Calculations on tetragonal zirconium orthogermanate (ZrGeO4) [#88] (+1.6% (100) biaxial strain) with DFT-LDA (remark: without LO-TO splitting) yield a top optical phonon of 764 cm-1. Experimentally, unstrained ZrGeO4 (I41/a) has a highest zone-centre phonon of 802 cm⁻¹ (powder, Raman spectroscopy).
Calculations on Si5Ge3Sn2 [R3m] with PET-OMat-S (machine-learned potential) (remark: without LO-TO splitting) yield a top optical phonon of 469 cm-1.
Calculations on tetragonal Cu1 N2 P1 [#122] (-2.4% (110) biaxial strain) with DFT (PBEsol) (remark: without LO-TO splitting) yield a top optical phonon of 1012 cm-1.
Calculations on hexagonal Cr1 Rh2 [#194] with SevenNet-l3i5 (machine-learned potential) (remark: without LO-TO splitting) yield a top optical phonon of 360 cm-1.
With DFT (PBEsol), we obtain for trigonal N2 Se1 Zr2 [#164] (remark: without LO-TO splitting) a top optical phonon of 573 cm-1.
With DFT (PBEsol), we obtain for tetragonal C1 In2 S1 [#122] (remark: without LO-TO splitting) a top optical phonon of 616 cm-1.
Calculations on Li2SiS3 [Cmc21] (at 8 GPa) with r2SCAN meta-GGA (remark: without LO-TO splitting) yield a top optical phonon of 636 cm-1.
With PET-OMat-S (machine-learned potential), we obtain for Zr2AuZn [I4/mmm] (remark: without LO-TO splitting) a top optical phonon of 197 cm-1.